Computed values

orthorhombic tridymite (SiO2) (C2221, No. 20) by Tersoff (force field) => cell volume per atom 15.7 Å³/atom; vs experiment: volume = 15.08 Å³/atom (diffraction)
V3Al (P4/mmm, No. 123), under biaxial strain of -2.4% in the (100) plane by DFT (PBEsol) => lowest zone-center optical phonon frequency (negative if imaginary) 182.7 1/cm
CdHg4S5 (Imm2) by DFT (r2SCAN) (remark: doubtful) => orientation-averaged phonon thermal conductivity at 300 K 0.673 W m⁻¹ K⁻¹, isotopically pure lattice thermal conductivity κ_pure at 300 K, averaged over x, y and z 0.675 W m⁻¹ K⁻¹
L10 PtMn, -1.6% uniaxial strain parallel to [001] by MACE-MPA-0 (machine-learned potential) => cell volume per atom 15.0 Å³/atom; vs experiment: unstrained PtMn (P4/mmm): volume = 14.66 Å³/atom (diffraction)
NaAg2BiCl6 (R3, No. 146) by hybrid DFT (HSE06) => computed energy band gap 4.19 eV
tetragonal BaO2 by GW (G0W0 from HSE06) => computed min. direct gap 4.466 eV
Sr2ZnO3 (Immm, No. 71) by MS-PBEl => mh* (harmonic average over directions) 1.764 m₀
ZrAgZn2 (Fm-3m) by PET-OMat-S (machine-learned potential) => Voigt–Reuss–Hill shear modulus 39.27 GPa, E_Hill 104.4 GPa, single-crystal elastic constant C11 137.3 GPa, single-crystal elastic constant C12 84.12 GPa, single-crystal elastic constant C44 50.99 GPa, ν (Hill average) 0.329
NaLiH4O2BrI (Pm), at 4 GPa by DD-r2SCANH => computed min. direct gap 6.850 eV
Cu2HgPbS4 (I-42m, No. 121) by hybrid DFT (HSE06) => cell volume per atom 22.3 Å³/atom
TiClI3 (P63mc, No. 186), 6 GPa by r2SCAN+D3(BJ) => cell volume per atom 30.7 Å³/atom
MgCdSi2Sb2P2 (C2, No. 5) by DFT (PBEsol) => cell volume per atom 24.8 Å³/atom
Cs2RbKF4 (P2/m, No. 10) by hybrid DFT (HSE06) => computed energy band gap 7.48 eV
Tl4IrO4 (C2/m) by vdW-DF-C09 (remark: doubtful: it includes the strain energy of another functional's geometry) => E_form -0.68 eV/atom
Ge2SnTe3S (Cm) by DFT (PBEsol) => electronic density of states near the Fermi level (within about 0.4 eV) 0.369 states/eV per atom, Voigt–Reuss–Hill shear modulus 13.42 GPa, E_Hill 35.71 GPa, maximum phonon frequency at Γ (simulation cell) 239.2 1/cm, mixing enthalpy with respect to C2/m Ge2SnTe4 and C2/m Ge2SnS4 9.790 meV per atom, ν (Hill average) 0.330
SnPbCl2I2 (P-1, No. 2) by rVV10 (remark: doubtful: it relaxed to a cell whose proportions differ from the given one's by over 8%) => cell volume per atom 35.5 Å³/atom
Mg3Zr2 (R-3m, No. 166) by OFR2 => electronic density of states near the Fermi level (within about 0.2 eV) 0.746 states/eV per atom
Mg2Sc6O (Fm-3m, No. 225) by MACE-MPA-0 (machine-learned potential) => bulk elastic modulus 71 GPa
Ni2Te (Cmcm, No. 63) by rVV10 => cell volume per atom 18.2 Å³/atom
Sc3GaAlN5 (I4mm, No. 107) by DFT (PBEsol) => bulk elastic modulus 215 GPa
ZrMo2O8 (C2/c), -1% uniaxial strain along [100] by hybrid DFT (HSE06) => computed energy band gap 4.36 eV
TiSe3 (P21/m, No. 11), +1.2% shear, axes [010] and [100] by r2SCAN+D3(BJ) => lowest zone-center optical phonon frequency (negative if imaginary) 44.89 1/cm
AgAuCuVTe4 (P222, No. 16) by WC (remark: doubtful: it includes the strain energy of another functional's geometry) => mixing enthalpy with respect to P-42m Ag2CuVTe4 and P-42m Au2CuVTe4 -5.095 meV per atom
Ag3ScIn2Se6 (C2/m, No. 12) by PET-OMat-S (machine-learned potential) => S-wave velocity of the polycrystalline material 1.354 km/s, Debye temperature ΘD from the average sound velocity 149.7 K
rhombohedral KNbO3 (R3m, No. 160), under biaxial strain of +1% in the (10-10) plane by DFT (r2SCAN) (remark: without LO-TO splitting) => ω_max(Γ) 611 1/cm; vs experiment: unstrained KNbO3 (R3m): highest zone-centre phonon = 600 cm⁻¹ (A1(TO) frequency)
Zn2SnSiN4 (I-4, No. 82), under biaxial strain of +2% in the (001) plane by DD-RSH-CAM => computed min. direct gap 3.319 eV
Ti2SiC MAX phase by DFT (r2SCAN) => electronic density of states near the Fermi level (within about 0.2 eV) 0.379 states/eV per atom
fcc Pt, ε = +3% along [111], all other strain components zero by DFT (r2SCAN) => phonon-induced electrical resistivity parallel to the basal plane at 300 K 12.12 μΩ·cm, phonon-limited resistivity along the c axis at 300 K 15.11 μΩ·cm, EPC constant λ 0.855, mean free path le of conduction electrons at 300 K 4.205 nm; vs experiment: unstrained Pt (Fm-3m): resistivity = 10.6 μΩ cm (bulk), electron–phonon coupling constant = 0.6 (empirical, from tunnelling, Tc and specific heat); unstrained Pt (fcc, Fm-3m): resistivity = 11 μΩ cm
BaZnOS (P3m1, No. 156) by DFT (LDA) => cell volume per atom 20.2 Å³/atom; vs experiment: BaZnOS (Cmcm): volume = 19.47 Å³/atom (240 K, diffraction)
Nb4VW3Al4 (P2/m) by DFT (r2SCAN) => avg. distance from V to its 6 NNs 2.551 Å, avg. distance from W to its 6 NNs 2.590 Å
YMgZnAl (F-43m, No. 216), 1.5 GPa by DFT (PBEsol) => cell volume per atom 19.4 Å³/atom
Cs2ZnO2 (Ibam, No. 72) by DD-RSH-CAM => computed energy band gap 5.00 eV